Crystal & Space group & Case & Method & Remark & Result & experiment \\
\hline
rhombohedral CdZnSe$_2$ & R$\bar{3}$m & - & GGA-PBE & - & mean magnitude of the group velocity on the Fermi surface 4.219 10⁵ m/s & - \\
orthorhombic CaCo$_{10}$Ga$_3$C & Fmm2 & - & GGA-PBE & - & a-axis length 11.56 Å; cell parameter along the b axis 11.58 Å; c lattice constant 11.37 Å & - \\
ZnSnBr6 & - & sheet, +2% biaxial strain in its plane & GGA-PBEsol & doubtful & hole effective mass (harmonic mean over directions) 3.419 m_0 & - \\
GaAs & - & +3% isotropic strain within the (001) plane & bond-order (force field) & - & strain energy 15.02 meV atom⁻¹; half-trace of the in-plane stress tensor (compression negative) 3.444 GPa & - \\
NiAs-type MnSe & P6$_3$/mmc & - & GGA-PBE & without LO-TO splitting & maximum zone-center phonon frequency (no LO-TO splitting) 195 cm-1 & - \\
Sc$_2$SeTe$_2$ & - & 2D sheet, uniaxial strain of +1.2% in the sheet plane, transverse to the shortest primitive vector & GGA-PBEsol & - & hole effective mass (harmonic mean over directions) 0.171 m_0; strain energy 0.817 meV atom⁻¹; uniaxial membrane stress (negative in compression) 0.838 N/m & - \\
trigonal PtFe$_5$ & P$\bar{3}$m1 & at the lattice parameters of PtCu$_5$ & GGA-PBEsol & - & density of electronic states g(E) within roughly 0.2 eV on either side of the Fermi level 1.184 states/eV per atom; spin polarisation near the Fermi level -50.90 %; maximum spin magnetic moment on a single atom 2.710 Bohr magnetons & - \\
MgZn3O4 & P3m1 & +0.8% uniaxial strain along [1-100] & WC & - & hole effective mass (harmonic mean over directions) 0.655 m_0 & - \\
orthorhombic Ba$_2$Ni$_5$Ga$_4$ & Cmce & - & GGA-PBE & - & magnetic moment 0.00 μB/atom & - \\
monoclinic VFeP$_2$S$_6$ & C2 & +1% isotropic strain within the (001) plane & DFT-LDA & doubtful: it includes the strain energy of another functional's geometry & strain energy 13.61 meV atom⁻¹ & - \\
WTe$_2$ & - & 2D sheet, isotropic in-plane strain of -0.8% & GGA-PBEsol & - & EA 3.48 eV & - \\
51R-SiC & R3m & -0.8% isotropic strain within the (0001) plane & GGA-PBE & - & calculated direct band gap 3.085 eV & unstrained SiC (cubic, F-43m): smallest direct gap 6.0 eV (300 K) \\
monoclinic Ta$_3$VN$_4$O$_4$ & Cm & uniaxial [010] strain of +1.5% & RPBE & - & calculated direct band gap 1.297 eV & - \\
W2Si3Ge & Amm2 & - & DFT-LDA & - & density of electronic states g(E) within roughly 0.2 eV on either side of the Fermi level 0.116 states/eV per atom & - \\
Be2Si & Fm-3m & -0.5% biaxial strain in the (001) plane & GGA-PBEsol & - & density 2.116 g/cm3; average nearest-neighbour interatomic distance 2.273 Å; minimum first-shell distance around Si 2.273 Å; longest Si bond length in the first coordination shell 2.273 Å; strain component in the direction normal to (001) 0.604 % & - \\
hexagonal CaY$_6$Li & P$\bar{6}$m2 & - & PET-OMAD-S (machine-learned potential) & - & ΔH$_f$ 0.15 eV atom⁻¹ & - \\
trigonal Zn$_2$STe & P3m1 & (11$\bar{2}$0) in-plane biaxial strain of -2.25%, no out-of-plane cell relaxation & HSE06@PBE & - & calculated band gap E$_g$ 1.11 eV & unstrained ZnS0.5Te0.5 (alloy): band gap 2.36 eV \\
orthorhombic Ba$_2$CaZr$_3$O$_9$ & Cmmm & - & r2SCAN meta-GGA & doubtful & hole effective mass (harmonic mean over directions) 1.278 m_0 & - \\
monoclinic BaSrSb$_4$O$_{12}$ & P2/m & - & PBE+D3 & - & calculated direct band gap 2.462 eV & - \\
monoclinic Ag$_3$NiB$_2$O$_6$ & P2$_1$/c & - & r2SCAN meta-GGA & - & magnetic moment 0.18 μB/atom & - \\
InGaPSb & P3m1 & +1.6% biaxial strain in the (0001) plane, other dimensions held & PET-OMAD-S (machine-learned potential) & - & strain energy 4.644 meV atom⁻¹; half-trace of the in-plane stress tensor (compression negative) 1.652 GPa & - \\
trigonal CdZnTe$_2$ & P3m1 & - & bond-order (force field) & - & minimum optical phonon frequency ω$_{min}$ at the Γ point (imaginary modes negative) 62.18 cm-1 & - \\
rhombohedral ScCdInO$_4$ & R3m & +0.8% isotropic strain within the (0001) plane & GGA-PBEsol & - & strain energy 1.286 meV atom⁻¹; half-trace of the in-plane stress tensor (compression negative) 2.071 GPa & - \\
zinc-blende GaN & F-43m & - & Tersoff (force field) & - & cell volume per atom 11.4 A^3/atom & GaN (P63mc): volume 11.52 Å³/atom (diffraction) \\